Computed values

EAM (force field) gives ZrCuPb2 (P4/nmm) (+2.4% biaxial strain in the (001) plane) (remark: doubtful: it relaxed to a cell whose proportions differ from the given one's by over 8%) a volume of 25.1 Å³ per atom.

MACE-MPA-0 (machine-learned potential) gives CuInSe<sub>2</sub> (R3m) ((10-10) in-plane biaxial strain of -1.5%) an energy relative to the unstrained cell of 2.756 meV/atom and a mean in-plane stress, positive in tension of -1.183 GPa.

WC gives ScGaBiAlO6 (R3) a calculated band gap of 2.97 eV.

MACE-MPA-0 (machine-learned potential) predicts that Mg<sub>2</sub>O<sub>12</sub>Sb<sub>3</sub>Ta (Cmm2) has a bulk modulus of 162 GPa.

PBEsol gives normal spinel Ga<sub>2</sub>MnO<sub>4</sub> (remark: doubtful) a hole mass (harmonic mean over directions) of 3.767 m_e.

MACE-MPA-0 (machine-learned potential) predicts that Nb<sub>5</sub>P<sub>6</sub> (P6<sub>3</sub>/mcm) has a lowest optical phonon at the zone centre (negative if imaginary) of 40.99 cm⁻¹.

HSE06@PBE predicts that an isolated sheet of SSe<sub>3</sub>Sn<sub>2</sub> has a calculated smallest direct gap of 1.565 eV.

rev-vdW-DF2 predicts that O<sub>2</sub>SnZn (P-6m2) has a formation energy of -1.21 eV per atom.

HSE06@PBE predicts that In2PBr (P-6m2) has a calculated smallest direct gap of 0.924 eV.

vdW-DF gives BiFeO<sub>3</sub> (P4mm) ((001) in-plane biaxial strain of -0.8%) a largest spin moment on one atom of 3.703 μB. In the lab, unstrained BiFeO3 (R3c) shows an ordered moment of 3.75 μB (for Fe).

PBEsol gives Pb<sub>2</sub>STe (R-3m) a volume of 29.2 Å³ per atom.

PBEsol gives Mg<sub>2</sub>SSe (P-4m2) ((001) in-plane biaxial strain of -2%) an energy relative to the unstrained cell of 2.833 meV/atom and a mean in-plane stress, positive in tension of -0.962 GPa.

PBEsol gives CaFe<sub>2</sub>P<sub>2</sub> (I4/mmm) a formation energy of -0.97 eV per atom.

r²SCAN gives BrCrS (Pmmn) (AFM stacking of FM (110) layers) a magnetic moment of 0.00 μB per atom. In experiments on BrCrS (orthorhombic layered van der Waals, Pmmn), the saturation moment per atom is 0.9167 μB (single crystal, in a saturating field, magnetization).

PBEsol predicts that an isolated sheet of I<sub>2</sub>Mn has a magnetic moment of 0.00 μB per atom.

HSE06@PBE predicts that Li2TaNbO6 (R3) (+4.5% biaxial strain in the (0001) plane) has a calculated smallest direct gap of 5.841 eV.

LDA predicts that AlClO (Pmmn) has a calculated smallest direct gap of 5.720 eV.

PBEsol predicts that ordered chalcopyrite P<sub>2</sub>SnZn (uniaxially strained by -3% along [001]) has an energy relative to the unstrained cell of 4.597 meV/atom and a uniaxial stress, positive in tension of -2.100 GPa.

PET-OMAD-S (machine-learned potential) predicts that HgSeTe<sub>2</sub>Zn<sub>2</sub> (P3m1) ((10-10) in-plane biaxial strain of +4.5%) has a lowest optical phonon at the zone centre (negative if imaginary) of 28.68 cm⁻¹.

PBEsol predicts that wurtzite SZn (uniaxial [11-20] strain of +2.4%, laterally clamped) has a lowest optical phonon at the zone centre (negative if imaginary) of 68.31 cm⁻¹.

LDA gives AsBInN (R3m) (remark: without LO-TO splitting) a highest zone-center phonon of 966 cm⁻¹.

PET-OMat-S (machine-learned potential) gives C<sub>3</sub>Ge<sub>4</sub>Si<sub>7</sub> (R3m) ((0001) in-plane biaxial strain of -2%) an energy relative to the unstrained cell of 5.553 meV/atom and a mean in-plane stress, positive in tension of -2.659 GPa.

PBE gives GaInO<sub>3</sub> (R-3) (uniaxially strained by -0.8% along [1-100]) a lattice constant a of 5.266 Å, a lattice constant c of 14.29 Å, a density of 6.710 g/cm³, a mean distance to the nearest neighbour of 2.005 Å, a shortest distance from O to its first shell of neighbours of 1.973 Å and a longest distance from O to its first shell of neighbours of 2.305 Å.

PBEsol gives GeMg<sub>2</sub>O<sub>6</sub>Ti (R3) a hole mass (harmonic mean over directions) of 1.587 m_e.